We ran GGA-PBEsol on W3VSi8 in C2/m and found that its ρ is 8.655 g cm⁻³, its mean nearest-neighbour (NN) spacing is 2.576 angstrom, its a-axis lattice constant is 9.013 angstrom, its lattice parameter b is 9.009 angstrom, its lattice parameter c is 4.512 angstrom and its conventional-cell β is 120.0 degrees.
We ran GGA-PBEsol on ordered SnS0.5Se0.5 in P2_1/c, No. 14 and found that its ρ is 5.870 g cm⁻³, its mean nearest-neighbour (NN) spacing is 2.670 angstrom, its a-axis lattice constant is 5.919 angstrom, its lattice parameter b is 11.29 angstrom, its lattice parameter c is 5.909 angstrom and its conventional-cell β is 92.95 degrees.
When HfCrN2 in P-3m1, No. 164 is calculated with r²SCAN, the ρ is 10.13 g cm⁻³, the mean nearest-neighbour (NN) spacing is 2.175 angstrom, the a-axis lattice constant is 3.058 angstrom, the lattice parameter c is 5.232 angstrom and the mean Cr-site bond distance (CN = 6) is 2.153 angstrom.
When YSc2Al2N5 in R3m, No. 160 (ordering with R3m symmetry, 30% of pairs unlike) is calculated with GGA-PBEsol, the ρ is 4.723 g cm⁻³, the mean nearest-neighbour (NN) spacing is 2.175 angstrom, the a-axis lattice constant is 3.119 angstrom and the lattice parameter c is 75.85 angstrom.
When RbAu5 in P6/mmm, No. 191 is calculated with GGA-PBEsol, the ρ is 13.92 g cm⁻³, the mean nearest-neighbour (NN) spacing is 2.864 angstrom, the a-axis lattice constant is 5.770 angstrom and the mean Rb-site bond distance (CN = 18) is 3.535 angstrom. Experiment gives it a = 5.76, c = 4.448 Å (diffraction).
We ran GGA-PBE on Ni6AlSn2 in P-62m, No. 189 and found that its ρ is 8.368 g cm⁻³, its mean nearest-neighbour (NN) spacing is 2.458 angstrom, its a-axis lattice constant is 6.942 angstrom, its lattice parameter c is 2.931 angstrom and its mean Al-site bond distance (CN = 9) is 2.428 angstrom.
We ran rVV10 on GeBi4Te7 in P-3m1, No. 164 and found that its ρ is 7.171 g cm⁻³, its mean nearest-neighbour (NN) spacing is 3.122 angstrom, its a-axis lattice constant is 4.458 angstrom, its lattice parameter c is 24.24 angstrom and its mean Bi-site bond distance (CN = 6) is 3.216 angstrom. Experiment gives it a density of 7.638 g/cm³ (trigonal, from X-ray cell) and a = 4.36, c = 23.92 Å (powder XRD).
We ran GGA-PBEsol on PtTi in P4/mmm, No. 123 and found that its ρ is 13.11 g cm⁻³, its mean nearest-neighbour (NN) spacing is 2.736 angstrom, its a-axis lattice constant is 3.348 angstrom, its lattice parameter c is 2.745 angstrom and its mean Ti-site bond distance (CN = 10) is 2.738 angstrom.
We ran GGA-PBE on Co7Ir3 in P3m1, No. 156 and found that its ρ is 13.34 g cm⁻³, its mean nearest-neighbour (NN) spacing is 2.518 angstrom, its a-axis lattice constant is 2.630 angstrom, its lattice parameter c is 20.56 angstrom and its mean Ir-site bond distance (CN = 12) is 2.625 angstrom.
We ran rVV10 on AlB5Sb6 in P-62m, No. 189 and found that its ρ is 4.377 g cm⁻³, its mean nearest-neighbour (NN) spacing is 2.215 angstrom, its a-axis lattice constant is 6.727 angstrom, its lattice parameter c is 7.856 angstrom and its mean distance between the Sb site and its first-shell neighbors is 2.196 angstrom.
We ran GGA-PBEsol on AgAl3 in Pm-3m and found that its ρ is 4.764 g cm⁻³, its mean nearest-neighbour (NN) spacing is 2.855 angstrom, its a-axis lattice constant is 4.037 angstrom and its mean Ag-site bond distance (CN = 12) is 2.855 angstrom.
When Sc6AlN7 in R-3m, No. 166 is calculated with GGA-PBE, the ρ is 4.236 g cm⁻³, the mean nearest-neighbour (NN) spacing is 2.221 angstrom, the a-axis lattice constant is 3.154 angstrom, the lattice parameter c is 53.90 angstrom and the mean Al-site bond distance (CN = 6) is 2.145 angstrom.
When Ti2Ru4RhAl3 in P4mm, No. 99 is calculated with GGA-PBEsol, the ρ is 8.323 g cm⁻³, the mean nearest-neighbour (NN) spacing is 2.589 angstrom, the a-axis lattice constant is 3.021 angstrom, the lattice parameter c is 14.95 angstrom and the mean Rh-site bond distance (CN = 14) is 2.800 angstrom.
We ran GGA-PBEsol on ErZnPb in F-43m (+3% biaxial strain in the (001) plane) (remark: not the ground state) and found that its ρ is 9.529 g cm⁻³, its mean nearest-neighbour (NN) spacing is 2.921 angstrom, its smallest first-neighbour distance of zinc is 2.921 angstrom, its maximum first-shell Zn–neighbour separation r_max is 2.921 angstrom and its lattice strain Δd/d_0 of the (001) planes is -1.695 %.
We ran GGA-PBEsol on LaLuO3 in P6_3/mmc, No. 194 and found that its ρ is 7.590 g cm⁻³, its mean nearest-neighbour (NN) spacing is 2.214 angstrom, its a-axis lattice constant is 3.787 angstrom, its lattice parameter c is 12.75 angstrom and its mean La-site bond distance (CN = 6) is 2.418 angstrom.
When SnGe2S3 in P-3m1, No. 164 is calculated with GGA-PBE, the ρ is 4.624 g cm⁻³, the mean nearest-neighbour (NN) spacing is 2.760 angstrom, the a-axis lattice constant is 3.928 angstrom, the lattice parameter c is 9.676 angstrom and the mean S-site bond distance (CN = 6) is 2.785 angstrom.
We ran GGA-PBEsol on NbCo2 in Fd-3m, No. 227 and found that its ρ is 9.581 g cm⁻³, its mean nearest-neighbour (NN) spacing is 2.481 angstrom, its a-axis lattice constant is 6.636 angstrom and its mean Nb-site bond distance (CN = 16) is 2.782 angstrom. Experiment gives it a = 6.777 Å (MgCu2 type).
We ran GGA-PBE on MgZnIn4O8 in F-43m, No. 216 ((001) in-plane biaxial strain of -2%) and found that its ρ is 6.178 g cm⁻³, its mean nearest-neighbour (NN) spacing is 2.079 angstrom, its smallest first-neighbour distance of magnesium is 2.034 angstrom, its maximum first-shell Mg–neighbour separation r_max is 2.034 angstrom and its lattice strain Δd/d_0 of the (001) planes is 2.137 %.
We ran rVV10 on SnHgSeTe in R3m, No. 160 and found that its ρ is 7.548 g cm⁻³, its mean nearest-neighbour (NN) spacing is 3.035 angstrom, its a-axis lattice constant is 4.359 angstrom, its lattice parameter c is 21.09 angstrom and its mean Hg-site bond distance (CN = 6) is 3.065 angstrom.
We ran GGA-PBEsol on Ni3Si in Pm-3m (+1% biaxial strain in the (001) plane) and found that its ρ is 8.102 g cm⁻³, its mean nearest-neighbour (NN) spacing is 2.447 angstrom, its smallest first-neighbour distance of nickel is 2.447 angstrom, its maximum first-shell Ni–neighbour separation r_max is 2.472 angstrom and its lattice strain Δd/d_0 of the (001) planes is -1.042 %. Experiment gives unstrained Ni3Si (Pm-3m) a density of 7.87 g/cm³.
We ran GGA-PBE on β-tin Si in I4_1/amd, No. 141 and found that its ρ is 3.024 g cm⁻³, its mean nearest-neighbour (NN) spacing is 2.498 angstrom, its a-axis lattice constant is 4.816 angstrom, its lattice parameter c is 2.660 angstrom and its shortest Si–X distance (X any atom) is 2.498 angstrom. In experiments on Si (phase not stated), the density is 2.33 g/cm³ (p+ diffused layer).
When CaPd2Si2 in I4/mmm is calculated with GGA-PBE, the ρ is 5.798 g cm⁻³, the mean nearest-neighbour (NN) spacing is 2.591 angstrom, the a-axis lattice constant is 4.224 angstrom, the lattice parameter c is 9.922 angstrom and the mean Si-site bond distance (CN = 5) is 2.456 angstrom. As measured, CaPd2Si2 (I4/mmm) has a = 4.22, c = 9.77 Å.
We ran PBE+D3(BJ) on ZnSnO2 in P4mm, No. 99 and found that its ρ is 5.375 g cm⁻³, its mean nearest-neighbour (NN) spacing is 2.069 angstrom, its a-axis lattice constant is 3.872 angstrom, its lattice parameter c is 4.452 angstrom and its mean Zn-site bond distance (CN = 4) is 2.017 angstrom.
When VReS2Te2 in P-6m2, No. 187 is calculated with PBE+D3(BJ), the ρ is 8.219 g cm⁻³, the mean nearest-neighbour (NN) spacing is 2.535 angstrom, the a-axis lattice constant is 3.259 angstrom, the lattice parameter c is 12.23 angstrom and the mean V-site bond distance (CN = 6) is 2.366 angstrom.
We ran GGA-PBEsol on MgHg2ZnSe4 in I-42m, No. 121 and found that its ρ is 6.317 g cm⁻³, its mean nearest-neighbour (NN) spacing is 2.550 angstrom, its a-axis lattice constant is 5.926 angstrom and its lattice parameter c is 24.15 angstrom.
We ran GGA-PBE on YNbO4 in Cmmm, No. 65 and found that its ρ is 5.051 g cm⁻³, its mean nearest-neighbour (NN) spacing is 2.034 angstrom, its a-axis lattice constant is 6.946 angstrom, its lattice parameter b is 7.175 angstrom, its lattice parameter c is 3.243 angstrom and its mean Y-site bond distance (CN = 6) is 2.253 angstrom. As measured, YNbO4 (β-fergusonite, C2/c) has a density of 5.57 g/cm³ (calculated from cell).
We ran GGA-PBE on LiPbTiH6 in F-43m, No. 216 ((001) in-plane biaxial strain of -2%) and found that its ρ is 4.375 g cm⁻³, its mean nearest-neighbour (NN) spacing is 1.914 angstrom, its smallest first-neighbour distance of lithium is 1.843 angstrom, its maximum first-shell Li–neighbour separation r_max is 1.948 angstrom and its lattice strain Δd/d_0 of the (001) planes is 1.381 %.
When NaBaCeNbO6 in F-43m, No. 216 is calculated with GGA-PBEsol, the ρ is 5.478 g cm⁻³, the mean nearest-neighbour (NN) spacing is 2.204 angstrom, the a-axis lattice constant is 8.403 angstrom and the mean Nb-site bond distance (CN = 6) is 1.981 angstrom.
When TiSi4C5 in P3m1, No. 156 is calculated with GGA-PBEsol, the ρ is 3.375 g cm⁻³, the mean nearest-neighbour (NN) spacing is 1.901 angstrom, the a-axis lattice constant is 3.112 angstrom, the lattice parameter c is 12.92 angstrom and the mean Ti-site bond distance (CN = 4) is 1.998 angstrom.
When ReO3-type WO3 ((001) in-plane biaxial strain of +1%) is calculated with GGA-PBEsol, the ρ is 6.881 g cm⁻³, the mean nearest-neighbour (NN) spacing is 1.909 angstrom, the smallest first-neighbour distance of tungsten is 1.898 angstrom, the maximum first-shell W–neighbour separation r_max is 1.920 angstrom and the lattice strain Δd/d_0 of the (001) planes is -0.139 %. Measurements on unstrained WO3 (P21/c) find a density of 7.29 g/cm³ (298 K).
When GaSBr in Pmmn, No. 59 is calculated with rVV10, the ρ is 4.257 g cm⁻³, the mean nearest-neighbour (NN) spacing is 2.487 angstrom, the a-axis lattice constant is 3.601 angstrom, the lattice parameter b is 5.187 angstrom, the lattice parameter c is 7.591 angstrom and the mean Ga-site bond distance (CN = 6) is 2.544 angstrom.
We ran GGA-PBEsol on NiCuIn2 in C2/m, No. 12 and found that its ρ is 8.433 g cm⁻³, its mean nearest-neighbour (NN) spacing is 2.593 angstrom, its a-axis lattice constant is 10.34 angstrom, its lattice parameter b is 8.800 angstrom, its lattice parameter c is 5.202 angstrom and its conventional-cell β is 118.6 degrees.